Simulation summary

| crystal | symmetry | system | functional | remark | result | experiment |
|---|---|---|---|---|---|---|
| B1 YS | - | - | PET-OMat-S (machine-learned potential) | - | bulk modulus K 92 GPa | bulk modulus 93 GPa |
| TiMoCo$_{4}$ | Pmma, orthorhombic | - | PET-OMat-S (machine-learned potential) | - | lowest zone-centre optic mode frequency (negative when imaginary) -47.14 cm-1 | - |
| BaSrZr$_{2}$O$_{6}$ | P4/mmm, tetragonal | at a pressure of 2 GPa | GGA-PBE | - | a-axis length 4.187 angstrom; unit cell dimension c 8.374 angstrom; calculated density 5.693 g/cm3; average nearest-neighbor distance 2.257 angstrom; shortest Zr nearest-neighbour distance 2.064 angstrom; longest Zr bond length in the first coordination shell 2.122 angstrom | - |
| MnTe | P6$_{3}$/mmc, hexagonal | +1% uniaxial deformation along [11$\bar{2}$0] | GGA-PBEsol | not the ground state | largest single-site spin moment (m$_{max}$) 3.505 μ_B; ΔE vs. the undeformed cell 0.374 meV atom⁻¹; uniaxial stress (tension positive) 0.599 GPa | MnTe (P63/mmc): ordered moment 4.62 μB (for Mn, at 2 K, by neutron diffraction, on a single crystal) |
| BaCu2SnSe4 | Ama2 | -2% biaxial strain in the (001) plane | HSEsol | - | calculated band gap 1.4 eV | unstrained BaCu2SnSe4 (Ama2): band gap 1.8 eV |
| monoclinic CoGe | C2/m | -2.4% biaxial strain in the (001) plane | GGA-PBEsol | - | longest Ge bond length in the first coordination shell 2.483 angstrom; (001) out-of-plane strain 1.756 % | - |
| InGa$_{3}$Al$_{2}$N$_{6}$ | P3m1, trigonal | +2.25% biaxial (0001) strain at constant perpendicular cell length | PET-OMAD-S (machine-learned potential) | - | ΔE vs. the undeformed cell 14.73 meV atom⁻¹; average in-plane stress (tensile positive) 8.520 GPa | - |
| InAlSn$_{2}$O$_{6}$ | R3, rhombohedral | +1% (0001) biaxial strain | GGA-PBEsol | - | (0001) out-of-plane strain -1.018 % | - |